How well do first-principles methods describe pyrite-type NiS2 (Pa-3)?

Band gap: calculated: HSE 2.25 eV; r2SCANh 1.91 eV; PBE0 3.04 eV; vdW-DF-cx 0.00 eV; r2SCANh, on the r2SCAN structure 1.88 eV; r²SCAN 0.55 eV; GGA-PBE 0.00 eV; r2SCAN+D3 0.54 eV; GLLB-SC, on the r2SCAN structure 0.74 eV; G₀W₀@r2SCAN, on the r2SCAN structure 1.04 eV; GGA-PBEsol 0.00 eV; HLE17, on the r2SCAN structure 0.54 eV; PBEsol with ACBN0's U's, on the r2SCAN structure 1.02 eV; PBEsol with its own U and V, on the r2SCAN structure 1.63 eV | expt.: 0.3 eV (cubic pyrite, 300 K, optical studies)
Highest zone-center phonon (calculated without LO-TO splitting): calculated: GGA-PBEsol 398.3 cm⁻¹; PET-OMAD-S (machine-learned potential) 387.4 cm⁻¹; r²SCAN 434.8 cm⁻¹ | expt.: 490 cm⁻¹ (Raman)
Volume: calculated: PET-OMat-S (machine-learned potential) 14.76 Å³/atom; GGA-PBEsol 14.02 Å³/atom; HSE 15.79 Å³/atom; MS2 15.37 Å³/atom; vdW-DF2 17.16 Å³/atom; rev-vdW-DF2 14.68 Å³/atom; DFT-LDA 13.63 Å³/atom; r2SCAN+D4 15.17 Å³/atom; GGA-PBE 14.78 Å³/atom; BEEF-vdW 15.55 Å³/atom; vdW-DF-cx 14.31 Å³/atom; rVV10 15.53 Å³/atom; r²SCAN 15.39 Å³/atom; PBE0 15.78 Å³/atom | expt.: 15.33 Å³/atom (diffraction); 15.24 Å³/atom (135 K, diffraction); 15.32 Å³/atom (295 K, diffraction)